Relaxed structures from a DFT study of interstitial Ag in ZrO2 (Pca21)

They can include metastable forms and reference structures, such as a clean host or a free molecule. Learned potentials proposed many of the starting structures, and made any amorphous part.

A periodic cell (AgO64Zr32, charge -1), relaxed in r2SCAN with forces of up to 0.14 eV/Å left:
97
Lattice="10.5722 0 0 5.2861 -10.1442 0 5.2861 0 -10.1948" pbc="T T T"
Zr 10.765 -8.949 -10.184
Zr 8.124 -1.205 -10.139
Ag 13.802 -8.356 -9.514
O 9.68 -0.173 -9.102
O 11.989 -5.285 -9.008
O 17.282 -5.263 -8.988
O 14.6 -4.984 -8.982
O 9.355 -4.865 -8.966
O 20.009 -9.965 -8.92
O 12.173 -0.153 -8.918
O 6.768 -0.204 -8.834
O 8.643 -7.225 -8.37
O 5.991 -2.908 -8.391
O 11.322 -2.91 -8.434
O 13.963 -2.231 -8.375
O 11.242 -7.952 -8.315
O 16.592 -7.98 -8.301
O 8.647 -2.256 -8.343
Zr 10.411 -6.198 -7.692
Zr 7.745 -3.935 -7.693
Zr 13.072 -3.95 -7.687
Zr 18.414 -8.945 -7.639
Zr 15.561 -6.344 -7.598
Zr 10.493 -1.261 -7.631
Zr 5.158 -1.197 -7.65
Zr 12.85 -8.809 -7.241
O 13.581 -6.855 -7.176
O 9.151 -9.967 -6.363
O 14.426 -9.934 -6.425
O 6.503 -5.297 -6.438
O 11.76 -5.198 -6.405
O 9.149 -4.879 -6.418
O 14.516 -4.712 -6.366
O 11.82 -0.204 -6.385
O 6.428 -0.167 -6.268
O 9.918 -7.242 -5.85
O 12.485 -2.864 -5.886
O 7.294 -8.007 -5.798
O 7.229 -2.885 -5.836
O 4.605 -2.157 -5.805
O 9.853 -2.176 -5.793
O 15.341 -7.175 -5.576
O 12.492 -8.077 -5.322
Zr 8.09 -6.253 -5.163
Zr 16.057 -8.99 -5.117
Zr 13.444 -6.238 -5.146
Zr 5.464 -3.899 -5.14
Zr 10.732 -3.88 -5.112
Zr 8.085 -1.176 -5.11
Zr 13.388 -1.221 -5.133
Zr 10.621 -8.942 -4.966
O 6.721 -5.273 -3.882
O 12.003 -5.267 -3.878
O 9.326 -4.87 -3.89
O 9.309 -10.001 -3.803
O 14.638 -9.952 -3.849
O 14.657 -4.898 -3.842
O 6.685 -0.24 -3.787
O 11.992 -0.226 -3.828
O 8.678 -7.287 -3.378
O 5.988 -8.018 -3.303
O 6.002 -2.877 -3.296
O 11.288 -2.89 -3.276
O 3.36 -2.22 -3.312
O 8.662 -2.144 -3.277
O 13.915 -7.23 -3.181
O 11.209 -8.048 -3.096
Zr 7.756 -3.836 -2.659
Zr 7.765 -8.96 -2.599
Zr 13.066 -8.974 -2.596
Zr 5.139 -6.315 -2.594
Zr 10.433 -6.241 -2.613
Zr 13.08 -3.912 -2.585
Zr 5.12 -1.185 -2.545
Zr 10.446 -1.165 -2.549
O 6.49 -5.167 -1.39
O 9.232 -4.749 -1.394
O 9.147 -9.941 -1.296
O 14.476 -9.933 -1.286
O 11.837 -5.264 -1.328
O 3.886 -4.893 -1.308
O 6.562 -0.244 -1.267
O 1.257 -0.146 -1.241
O 7.118 -7.751 -0.996
O 9.925 -7.157 -0.824
O 4.571 -2.232 -0.802
O 12.601 -7.973 -0.711
O 4.621 -7.239 -0.686
O 1.968 -2.901 -0.733
O 7.272 -2.903 -0.739
O 9.935 -2.158 -0.716
Zr 8.072 -6.009 -0.233
Zr 5.441 -3.875 -0.064
Zr 10.912 -8.958 -0.003
Zr 13.4 -6.233 -0.04
Zr 10.786 -3.906 -0.033
Zr 8.15 -1.202 -0.015
